{"formula": "Ti1 W4", "sg": "No. 166", "xc": "GGA-PBEsol", "volume [Å³/atom]": 15.4}
{"formula": "HfTiS4", "sg": "P-4m2", "xc": "GGA-PBEsol", "remark": "doubtful: the gap is so narrow that the bands may be inverted", "hole mass (harmonic mean over directions) [m_e]": 0.232}
{"formula": "S3 Se1 Sn1 Ta1", "sg": "No. 156", "xc": "LDA", "density of states within about 0.2 eV of the Fermi level [states/eV per atom]": 0.452}
{"formula": "brannerite-type CdV2O6", "sg": "C2/m", "case": "+2% biaxial strain in the (010) plane", "xc": "GGA-PBEsol", "longest distance from V to its first shell of neighbours [Å]": 1.845, "strain normal to the (010) plane [%]": -1.224}
{"formula": "ordered InAs₀.₈Sb₀.₂", "sg": "No. 160", "xc": "GGA-PBE", "formation energy [eV/atom]": -0.20}
{"formula": "Pd1 Si2 Zr1", "sg": "No. 31", "xc": "PET-OMat-S (machine-learned potential)", "bulk modulus [GPa]": 144}
{"formula": "In1 Sb1 Se3", "sg": "No. 160", "case": "ε_biax = -1.5% in the (0001) plane", "xc": "LDA", "remark": "doubtful: the gap is so narrow that the bands may be inverted", "hole mass (harmonic mean over directions) [m_e]": 0.297}
{"formula": "ordered Y₃Sc₀.₅Ga₀.₅N₄", "sg": "No. 12", "xc": "GGA-PBEsol", "density [g/cm³]": 5.913, "mean distance to the nearest neighbour [Å]": 2.337, "lattice constant a [Å]": 21.86, "lattice constant b [Å]": 3.348, "lattice constant c [Å]": 5.865, "β of the conventional cell [°]": 95.95}
{"formula": "Ge2Bi4Se3Te5", "sg": "R3m", "xc": "LDA", "formation energy [eV/atom]": -0.24}
{"formula": "Cd1 Pb1 S1 Se1", "sg": "No. 187", "case": "pressure: 1.5 GPa", "xc": "PBEsol+D3(BJ)", "calculated band gap [eV]": 0.00}
{"formula": "2H-ZnSe", "case": "pressure: 2 GPa", "xc": "r²SCAN", "volume [Å³/atom]": 22.1, "experiment": "ZnSe (P63mc) at ambient pressure: volume = 22.39 Å³/atom (diffraction)"}
{"formula": "ZrVN2", "sg": "P-3m1", "case": "-1.5% biaxial strain in the (0001) plane", "xc": "GGA-PBEsol", "strain normal to the (0001) plane [%]": 1.016}